First-principles data

[DFT-PBEsol] tetragonal perovskite KNbO3, under biaxial strain of -2% in the (110) plane: volume per atom = 12.5 Å³ per atom [experiment: unstrained KNbO3 (P4mm): volume = 12.98 Å³/atom (diffraction)]
[DFT-PBEsol] BaLaRu2O6 (P4/mmm) (remark: doubtful): volume per atom = 12.3 Å³ per atom
[PET-OMat-S+D3(BJ) (machine-learned potential)] baddeleyite-type ScOF, under biaxial strain of +1% in the (001) plane: volume per atom = 11.7 Å³ per atom [experiment: unstrained ScOF (P21/c): volume = 11.46 Å³/atom (diffraction)]
[PET-OMat-S (machine-learned potential)] Pb2H3Br (P-3m1): volume per atom = 18.0 Å³ per atom
[MACE-MPA-0 (machine-learned potential)] Pb2Cd2BeSe5 (Cm): volume per atom = 29.5 Å³ per atom
[vdW-DF-cx] Mg2HgZnS4 (R3m): volume per atom = 22.8 Å³ per atom
[r²SCAN+D3(BJ)] AuSbS2 (Pnma): volume per atom = 23.1 Å³ per atom
[DFT-r2SCAN] Li2O (Pnma): volume per atom = 7.6 Å³ per atom [experiment: Li2O (Fm-3m): volume = 8.26 Å³/atom (diffraction)]
[HISS] Sc2Zn3Si (Fmmm): volume per atom = 16.9 Å³ per atom
[HSE06+D3] TaNbI6Br2 (C2), +1.5% uniaxial deformation along [010]: volume per atom = 36.4 Å³ per atom
[r²SCAN+D3(BJ)] SiH2Br2 (C2/c): volume per atom = 22.3 Å³ per atom
[DFT-r2SCAN] Pd8Sn2Bi (C2/m), -1.6% uniaxial strain along [100]: volume per atom = 16.9 Å³ per atom
[r²SCAN+rVV10] GeSnSSe3 (Cm): volume per atom = 24.0 Å³ per atom
[PET-OMat-S (machine-learned potential)] TaTiCo6 (Pmm2), under biaxial strain of +1% in the (001) plane: volume per atom = 12.0 Å³ per atom
[DFT-PBEsol] ordered In0.5Ga0.5P (Cmmm): volume per atom = 18.4 Å³ per atom
[r²SCAN+D3(BJ)] HfNbSnS6 (P312): volume per atom = 22.0 Å³ per atom
[DFT-r2SCAN] Cs2IrCl2Br4 (I4/mmm): volume per atom = 33.0 Å³ per atom
[DFT-r2SCAN] Ca2RhPt3 (R-3m): volume per atom = 18.3 Å³ per atom
[MACE-MPA-0 (machine-learned potential)] Co7CuNi2 (P3m1): volume per atom = 11.0 Å³ per atom
[PET-OMAD-S (machine-learned potential)] MgTi2O4 (Cmcm), -3% biaxial strain in the (001) plane: volume per atom = 9.3 Å³ per atom
[DFT-PBEsol] Hf3Pb (Cmcm): volume per atom = 21.5 Å³ per atom
[rVV10] C26H16O2 (P2/c): volume per atom = 9.3 Å³ per atom
[DFT-r2SCAN] La2TiZnTa2O2 (P-4m2): volume per atom = 21.3 Å³ per atom
[PET-OMAD-S (machine-learned potential)] La2Ir3CuGa4 (P-4m2), under biaxial strain of +1% in the (110) plane: volume per atom = 18.4 Å³ per atom